Calculated properties

We ran PBEsol on tetragonal intermetallic ZrPd₂Co (P4/mmm, tetragonal) and found that its electronic density of states near the Fermi level (within about 0.2 eV) is 0.715 states/eV per atom, its average v_F is 2.490 10⁵ m/s, its spin polarization near E_F is -82.20 %, its VRH shear modulus G is 98.41 GPa, its VRH Young's modulus is 252.7 GPa and its elastic stiffness constant C11 is 286.7 GPa. We ran PET-OMat-S (machine-learned potential) on triclinic Ag₂Br₂CdI₂ (P1, triclinic) and found that its lowest ω_opt(Γ) (< 0 if imaginary) is 27.93 cm-1. When orthorhombic intermetallic Ni₂AuCu₆Sn₃ (Imm2, orthorhombic) (at 20 GPa) is calculated with mBEEF, the computed band gap E_g is 0.00 eV. We ran OFR2 on monoclinic AsAuSe₄ (C2/c, monoclinic) and found that its average electron effective mass is 0.76 m_e. We ran rVV10 on OsS2Br12 (C2/m) and found that its V/N is 31.4 Å3/atom. We ran r²SCAN on tetragonal intermetallic MnCoPt₆ (P4mm, tetragonal) (remark: doubtful: it includes the strain energy of another functional's geometry) and found that its enthalpy of formation is -0.32 eV per atom. We ran MACE-MPA-0 (machine-learned potential) on NiIn2S4 (I-4) (remark: without LO-TO splitting) and found that its highest-frequency Γ mode without LO–TO splitting is 279 cm-1. We ran r²SCAN on PbO2 (I41/amd) (+3% biaxial strain in the (100) plane) and found that its c lattice constant is 11.07 Å, its density is 7.988 g/cm3, its mean nearest-neighbor separation is 2.158 Å, its shortest bond length from O to its first coordination sphere is 2.152 Å, its longest O–neighbour distance in the first coordination sphere is 2.237 Å and its lattice strain perpendicular to the (100) planes is -2.410 %. As measured, unstrained PbO2 (tetragonal, P42/mnm) has a density of 9375 kg/m³ (293 K). When AlAgF6 (R-3) (-1% uniaxial strain along [0001]) is calculated with r²SCAN (remark: doubtful), the energy difference ΔE with respect to the unstrained lattice is 0.359 meV per atom. When monoclinic O₉PbSi₄ (C2, monoclinic) is calculated with PBEsol (remark: doubtful), the directional harmonic mean hole mass ⟨1/m_h*⟩⁻¹ is 2.509 m_e. When triclinic copper tantalum vanadium oxide (CuTaVO₆) (P1, triclinic) is calculated with PBEsol (remark: not the ground state), the maximum site-projected spin moment is 0.569 μB. We ran r²SCAN on tetragonal intermetallic FeRh₄ZnIn₂ (P4/mmm, tetragonal) and found that its enthalpy of formation is -0.44 eV per atom. We ran PET-OMAD-S+D3(BJ) (machine-learned potential) on rhombohedral C₁₂H₁₂CrO₆ (R3, rhombohedral) (at 1.5 GPa) and found that its V/N is 8.8 Å3/atom. As measured, C12H12CrO6 (R3) at ambient pressure has a volume of 10.30 Å³/atom (293 K, diffraction). We ran PET-OMat-S (machine-learned potential) on Fe5Sn4Si (P4/mmm) and found that its V/N is 14.6 Å3/atom. We ran r²SCAN on tetragonal sodium manganese tin telluride (Na₂MnSnTe₄) (P4̄, tetragonal) (remark: doubtful: it relaxed to a cell whose proportions differ from the given one's by over 8%) and found that its net magnetization is 0.00 μB per atom. When B2 NiTi is calculated with RPA@r2SCAN, the enthalpy of formation is -0.33 eV per atom. As measured, it has a formation enthalpy of -15.9 kcal/mol, or -0.345 eV/atom (CsCl type, 298 K). When tetragonal intermetallic MnFe₄Co₄Ni (P4mm, tetragonal) (+3% uniaxial strain along [110]) is calculated with PBEsol, the lattice parameter along the a axis is 2.471 Å, the c lattice constant is 17.39 Å, the density is 8.960 g/cm3, the mean nearest-neighbor separation is 2.424 Å, the shortest bond length from Ni to its first coordination sphere is 2.442 Å and the longest Ni–neighbour distance in the first coordination sphere is 2.523 Å. We ran LDA on rhombohedral barium palladium oxide (BaPd₄O₈) (R3̄m, rhombohedral) (remark: doubtful: it includes the strain energy of another functional's geometry) and found that its enthalpy of formation is -1.06 eV per atom. We ran LDA on tetragonal Br₂Ca₃Fe₂O₅ (I4/mmm, tetragonal) and found that its computed band gap E_g is 0.00 eV. When rhombohedral H₃Li₃O₃W (R3, rhombohedral) is calculated with HSE06, the computed band gap E_g is 4.88 eV. We ran LDA on orthorhombic NOSb (I2₁2₁2₁, orthorhombic) (-3% uniaxial strain along [001]) and found that its average electron effective mass is 0.41 m_e. When trigonal AsGa₅InP₅ (P3m1, trigonal) is calculated with PET-MAD-S 1.6 (machine-learned potential), the VRH shear modulus G is 43.39 GPa, the VRH Young's modulus is 108.7 GPa, the elastic stiffness constant C11 is 136.8 GPa, the elastic stiffness constant C12 is 44.02 GPa, the elastic stiffness constant C13 is 34.49 GPa and the elastic stiffness constant C33 is 157.8 GPa. We ran r²SCAN on tetragonal Ba₃Cu₂O₅S₂Sc₂ (I4/mmm, tetragonal) (-0.5% biaxial strain in the (110) plane) and found that its directional harmonic mean hole mass ⟨1/m_h*⟩⁻¹ is 1.288 m_e, its energy difference ΔE with respect to the unstrained lattice is 0.584 meV per atom and its half-trace of the in-plane stress tensor (compression negative) is -0.896 GPa. We ran PBEsol on rhombohedral lanthanum ruthenium boride (LaRu₁₂B₆) (R3̄m, rhombohedral) and found that its lowest ω_opt(Γ) (< 0 if imaginary) is 93.87 cm-1. When triclinic C₈H₁₄O₄ (P1, triclinic) (-1% biaxial strain in the (010) plane) is calculated with rVV10, the lattice parameter along the a axis is 5.529 Å, the unit cell dimension b is 6.202 Å, the c lattice constant is 6.439 Å, the density is 1.388 g/cm3, the mean nearest-neighbor separation is 1.104 Å and the shortest bond length from C to its first coordination sphere is 1.096 Å. When trigonal C₄MoSiW₂ (P3m1, trigonal) (P3m1 order with 30% unlike pairs) is calculated with PET-MAD-S 1.6 (machine-learned potential), the V/N is 12.0 Å3/atom. When Mg2Pb2P3As (C2) is calculated with PBEsol (remark: doubtful: the gap is so narrow that the bands may be inverted), the average electron effective mass is 0.04 m_e. When tetragonal intermetallic SmCoSn (P4/nmm, tetragonal) is calculated with PET-OMat-S (machine-learned potential), the lowest ω_opt(Γ) (< 0 if imaginary) is 71.88 cm-1. We ran HSE06 on tetragonal mercury fluoride (HgF₂) (P4₂/mnm, tetragonal) and found that its V/N is 16.8 Å3/atom. In the lab, HgF2 (Fm-3m) shows a volume of 14.17 Å³/atom (diffraction). When orthorhombic strontium nickel boride (SrNi₃B) (Imma, orthorhombic) is calculated with HSE06, the enthalpy of formation is -0.17 eV per atom. When BaIrO2 (Cmcm) (+2% biaxial strain in the (010) plane, other dimensions held) is calculated with r²SCAN (remark: doubtful), the energy difference ΔE with respect to the unstrained lattice is 8.526 meV per atom. We ran EAM (force field) on rhombohedral intermetallic Co₃Ni₂Cu₂ (R3m, rhombohedral) (remark: without LO-TO splitting) and found that its highest-frequency Γ mode without LO–TO splitting is 309 cm-1.